DFT results

Q: What does PET-OMAD-S+D3(BJ) (machine-learned potential) give for ZnSb₂Se in R3m (same cell size and shape as ZnSb₂Te) (remark: without LO-TO splitting)?
A: The highest-frequency Γ mode without LO–TO splitting is 194 cm-1.

Q: What does GGA-PBEsol give for BiSbIn₂O₆ in Pmn2₁ (remark: without LO-TO splitting)?
A: The highest-frequency Γ mode without LO–TO splitting is 554 cm-1.

Experiment gives CaMg2Bi2 (P-3m1) at ambient pressure a thermal conductivity of 2.91 W/(m K) (polycrystal, 295 K, less the electrons' part, measured total less Wiedemann-Franz electronic part). Experiment gives CaMg2Bi2 (P-3m1) at ambient pressure a thermal conductivity of 2.9 W/(m K) (polycrystal, 302 K, less the electrons' part).
Task: estimate the PET-OMAD-S+D3(BJ) (machine-learned potential) result for CaMg2Bi2 in P-3m1 (at 1 GPa).
Answer: Tr(κL)/3 at room temperature 5.383 W/(m·K), lattice thermal conductivity κ⊥ (normal to c) at room temperature 5.157 W/(m·K), lattice thermal conductivity parallel to c (300 K) 5.835 W/(m·K) and mean κ_lat of the monoisotopic crystal at room temperature 5.403 W/(m·K)

Q: What does HSE give for Mo₂TiSe₆ in C2/m (remark: doubtful: it includes the strain energy of another functional's geometry)?
A: The formation energy is -0.78 eV atom⁻¹.